MnTe in R-3m | DFT (PBE) | cell volume per atom 24.1 Å³/atom; vs measured: MnTe (P63/mmc): volume = 25.08 Å³/atom (diffraction)
monoclinic Cu1 Ga1 O4 Si1 in Cc, +1.5% (001) biaxial strain | DFT (PBE) (remark: doubtful) | hole effective mass (harmonic mean over directions) 3.032 m_e